tetragonal LaVO4 (space group I41/amd), +1% uniaxial strain along [100] by SOGGA -> CBM effective mass 1.19 m_0
AuSn4Sb (space group R-3m) by PBEsol -> volume per atom 27.4 Å³/atom
CuAu-type copper indium sulfide, +0.8% biaxial strain in the (001) plane by evGW0@r²SCAN -> theoretical direct gap E_g,dir 0.514 eV, median ħω of optical transitions 4.859 eV; vs measured: unstrained CuInS2 (chalcopyrite, I-42d): band gap 1.55 eV (single crystal, 4.2 K, photoluminescence)
In3BP2As2 (space group Cmm2, orthorhombic) by r²SCAN+D4 -> CBM effective mass 0.24 m_0
Ba2CuOsO6 (space group I4/m), -4.5% biaxial strain in the (001) plane, other dimensions held by SevenNet-l3i5 (machine-learned potential) (remark: doubtful) -> strain energy per atom 42.89 meV/atom, average of the two in-plane principal stresses (tension taken as positive) -11.70 GPa
Ge2Si5C5Sn2 (space group R3m, rhombohedral) by MACE-MPA-0 (machine-learned potential) -> G_VRH 52.37 GPa, aggregate Young's modulus Y (VRH) 135.9 GPa, elastic tensor component C11 164.0 GPa, elastic tensor component C12 62.58 GPa, elastic tensor component C13 81.71 GPa, elastic tensor component C33 255.2 GPa
BaIrSn (space group P4/nmm, tetragonal) by SCAN -> density of states within about 0.2 eV of the Fermi energy 0.590 states/eV per atom
zinc thiogallate (space group P-3m1, trigonal), on the lattice of ZnIn2S4 by B1WC -> theoretical band-gap energy 1.27 eV
Ta6VRu (space group I4/mmm) by PET-MAD-S 1.6 (machine-learned potential) -> bulk modulus K 163 GPa
MgZnS2 (space group P-4m2), +0.75% biaxial strain in the (001) plane by vdW-DF3-opt2 -> volume per atom 21.2 Å³/atom
ZrFeCo4 (space group F-43m, cubic), -3.6% biaxial strain in the (001) plane by LDA -> theoretical band-gap energy 0.00 eV
Y3ZrO (space group Pm-3m, cubic) by SevenNet-l3i5 (machine-learned potential) -> volume per atom 22.2 Å³/atom
Zn2Sn2Se3Te (space group P4mm, tetragonal) by PET-OMAD-S (machine-learned potential) -> heat of formation -0.34 eV per atom
SrAg2Se2 (space group C2/c) by HSE06 (remark: doubtful: it includes the strain energy of another functional's geometry) -> heat of formation -0.94 eV per atom
CoPd (space group R-3m, rhombohedral), at 6 GPa by PBEsol -> density of states within about 0.2 eV of the Fermi energy 1.055 states/eV per atom, Fermi velocity averaged over the Fermi surface 3.665 10⁵ m/s, spin polarization ratio near the Fermi energy -73.02 %, max. atomic spin moment m_s 1.860 Bohr magnetons, E_MCA (positive: easy axis, negative: easy plane) 0.137 meV/atom, MCA energy density (+ easy axis, − easy plane) 1.765 MJ/m³; vs measured: CoPd (alloy, Fm-3m) at ambient pressure: ordered moment 2 μB (for Co, neutron diffuse scattering)
Ba2SbTaO6 (space group C2/m, monoclinic) by BLYP (remark: doubtful: it includes the strain energy of another functional's geometry) -> heat of formation -2.69 eV per atom
HfGa2F8 (space group C2/m) by HSE12s -> theoretical band-gap energy 5.70 eV
Ga2Al4N3As3 (space group Cm, monoclinic) by PBEsol -> density of states within about 0.4 eV of the Fermi energy 0.087 states/eV per atom
SrCaO2 (space group P-3m1, trigonal) by M06-2X -> theoretical band-gap energy 7.14 eV
indium monoselenide (space group C2/m, monoclinic), -1.5% biaxial strain in the (100) plane by optPBE-vdW -> volume per atom 28.2 Å³/atom
InGa2Se3 (space group C2/m, monoclinic) by PET-OMAD-S+D3(BJ) (machine-learned potential) -> volume per atom 24.0 Å³/atom
lanthanum disilicate (space group P2_1, monoclinic) by r2SCAN -> frequency of the lowest Γ-point optical mode (negative values denote imaginary frequencies) 38.71 cm-1, mean electronic dielectric constant ε_∞ 3.987, direction-averaged n(0) 1.997; vs measured: La2Si2O7 (phase not stated): refractive index 1.752 (at 589 nm, least principal value)
Y3Ni2Ag3 (space group P-62m) by LAK (remark: doubtful: the average over energy may be far from the value at the Fermi level itself, and can even change the other way) -> density of states within about 0.2 eV of the Fermi energy 0.683 states/eV per atom
TiPd2 (space group I4/mmm, tetragonal), at 20 GPa by r2SCAN -> ΔV/V_0 -8.648 %
TaTi5Pt2 (space group P-4m2), on the lattice of TaTi5Fe2 by r²SCAN-L -> density of states within about 0.2 eV of the Fermi energy 0.874 states/eV per atom
Co3AgCu3 (space group Imm2, orthorhombic) by PET-OMat-S (machine-learned potential) -> bulk modulus K 145 GPa
Co2Pt2NiAl5 (space group Amm2), +2.4% uniaxial strain along [010], other dimensions held by HSE06 -> density of states within about 0.2 eV of the Fermi energy 0.255 states/eV per atom, spin polarization ratio near the Fermi energy -0.32 %
Ti3Si5Ge (space group C2, monoclinic) by r2SCAN -> a 4.741 Å, lattice constant b 8.220 Å, lattice parameter c 6.596 Å, density 4.608 g/cc, mean nearest-neighbour distance 2.564 Å, angle β between the conventional lattice vectors a and c 90.02 °
Tl2SeCl4Br2 (space group I4/mmm, tetragonal), +3% biaxial strain in the (001) plane, other dimensions held by HSE06 -> theoretical band-gap energy 2.95 eV
Sc6IrCo5 (space group Cmmm) by SevenNet-0 (machine-learned potential) -> heat of formation -0.52 eV per atom
In5N2As2Sb (space group Cm, monoclinic) by PBEsol -> heat of formation 0.06 eV per atom
Tl2Ni3Se4 (space group Fmmm) by SevenNet-0 (machine-learned potential) (remark: doubtful: it relaxed to a cell whose proportions differ from the given one's by over 8%) -> volume per atom 21.9 Å³/atom